Computed values

[MACE-MPA-0+D3(BJ) (machine-learned potential)] HfZrGe2O8 (I-4), -3% biaxial strain in the (001) plane: energy relative to the unstrained cell = 26.33 meV/atom, mean in-plane stress, positive in tension = -13.62 GPa
[SevenNet-l3i5 (machine-learned potential)] cubic TiZrPb₂O₆ (Fm-3m) (remark: without LO-TO splitting): top optical phonon = 800 cm⁻¹
[r²SCAN] orthorhombic AlHf₂B₂ (Cmmm) (remark: doubtful: it includes the strain energy of another functional's geometry): energy of formation = -0.76 eV per atom
[HSE] WZ InP: computed band gap = 1.28 eV [lab value: InP (P63mc): band gap = 1.42 eV (nanostructure, 300 K, photoluminescence)]
[MACE-MPA-0 (machine-learned potential)] tetragonal SnTaPb₂O₆ (P4/mmm): elastic constant C44 = 46.41 GPa, Poisson's ratio (Hill average) = 0.242, longitudinal speed of sound in a polycrystal = 3.959 km/s, transverse speed of sound in a polycrystal = 2.311 km/s, elastic Debye temperature = 314.6 K
[PBE+U] monoclinic Fe₂As₃O₁₀ (P2₁/m): lattice constant a = 4.978 Å, lattice constant b = 8.808 Å, lattice constant c = 9.456 Å, β of the conventional cell = 98.50 °
[GGA-PBEsol] orthorhombic Zr₂SrBaO₆ (Amm2), -1.2% axial strain in the [001] direction: mean electron mass = 0.57 electron masses
[PET-OMat-S (machine-learned potential)] monoclinic NiCo₂FeB₂ (Cm): volume = 8.8 Å³ per atom
[GGA-PBE] orthorhombic Ga₃InSb₄ (Amm2): density = 5.324 g/cm³, mean distance to the nearest neighbour = 2.714 Å, lattice constant a = 4.466 Å, lattice constant b = 8.950 Å, lattice constant c = 12.66 Å, mean distance from the Sb site to its 4 nearest neighbours = 2.740 Å
[DFT-LDA] rhombohedral Be₂KBO₃Cl₂ (R32): mean electron mass = 0.48 electron masses
[HSE] SnZrSSe₃, nanosheet (remark: doubtful): ionization potential = 6.49 eV
[GGA-PBEsol] orthorhombic NbIr₂FeO₈ (Imm2): volume = 10.4 Å³ per atom
[rigid-ion Morse (force field)] Mg2ZrSiO6 (R3) (remark: without LO-TO splitting): top optical phonon = 839 cm⁻¹
[MACE-MPA-0 (machine-learned potential)] trigonal NbTa₂HfN₄ (P3m1), ordering with P3m1 symmetry, 10% of pairs unlike: energy of formation = -1.27 eV per atom
[GGA-PBE] zinc-blende CdTe (F-43m): bulk modulus = 36 GPa [lab value: bulk modulus = 42 GPa (zincblende)]
[GGA-PBEsol] cubic Pd₂SiO₄ (Fd-3m): energy of formation = -1.04 eV per atom
[PBE+D3(BJ)] W2NbReS8 (P3m1): energy of formation = -0.88 eV per atom
[GLLB-SC] tetragonal Ga₂PSb (P-4m2), ordering with P-4m2 symmetry, 33% of pairs unlike: computed band gap = 0.69 eV
[GGA-PBE] L10 PtNi: density of states within about 0.2 eV of the Fermi level = 1.581 states/eV per atom, mean Fermi velocity = 3.410 10⁵ m/s
[r²SCAN] Ag2KInF6 (Fm-3m): volume = 17.6 Å³ per atom
[GGA-PBEsol] MoCrC2 (P63/mmc), +0.5% biaxial strain in the (0001) plane: computed band gap = 0.00 eV
[r²SCAN] tetragonal InAgS₂, -2% equibiaxial strain in (110) (remark: without LO-TO splitting): top optical phonon = 330 cm⁻¹
[r²SCAN] orthorhombic Ni₂AuLi₃O₄ (Fddd): largest spin moment on one atom = 1.400 μB
[Stillinger-Weber (force field)] CdZn4S4Se (R3m), -3.6% uniaxial strain along [11-20], other dimensions held: energy relative to the unstrained cell = 10.71 meV/atom, uniaxial stress, positive in tension = -4.648 GPa